Simulation summary

Formula; Space group; System; Theory; Remark; Result; measured
Sr2Al2Si2PN5; P1, triclinic; -; DFT (r2SCAN); -; computed band gap 3.20 eV; -
BaMg2AgIn; I4mm; -; DFT (r2SCAN); -; computed band gap 0.00 eV; -
TaVCu6Zn4; I4/mmm, tetragonal; -; DFT (r2SCAN); -; volume 12.8 Å³/atom; -
Ga2Al3P2Sb3; R3m, rhombohedral; -; DD-RSH-CAM; -; computed band gap 0.90 eV; -
KAgTe; P4/nmm, tetragonal; -; DFT (LDA); -; formation energy -0.63 eV/atom; -
omega-phase Ti; -; uniaxial [0001] strain of +1.5%; GFN1-xTB (tight binding); -; lowest optical phonon at the zone centre (negative if imaginary) -44.02 cm⁻¹; -
half-Heusler TiPtGe; -; (001) biaxial strain, ε = +1.6%; mBEEF; -; "energy relative to the unstrained cell 5.882 meV/atom; mean in-plane stress, positive in tension 3.516 GPa"; -
BaAg3Ga; I4mm, tetragonal; -; DFT (PBEsol); -; volume 23.1 Å³/atom; -
face-centered cubic Ir; -; uniaxial [110] strain of -0.8%; DFT (PBEsol); -; volume 14.0 Å³/atom; unstrained Ir (Fm-3m): volume = 14.15 Å³/atom (diffraction)
Sn2Ge2Se2STe; Pm, monoclinic; -; r2SCAN+rVV10; -; "mean distance from Se to its 3 nearest neighbours 2.649 Å; mean distance from S to its 3 nearest neighbours 2.570 Å"; -
ScNbO4; Cmc2_1, orthorhombic; (001) biaxial strain, ε = +2.4%; hybrid DFT (HSE06); -; "lattice constant a 3.764 Å; lattice constant b 16.26 Å; lattice constant c 5.135 Å; density 4.266 g/cm³; mean distance to the nearest neighbour 1.930 Å; longest distance from O to its first shell of neighbours 2.294 Å"; -
La5NaS8; I-4; -; PET-OMat-S+D3(BJ) (machine-learned potential); without LO-TO splitting; highest zone-center phonon 287 cm-1; -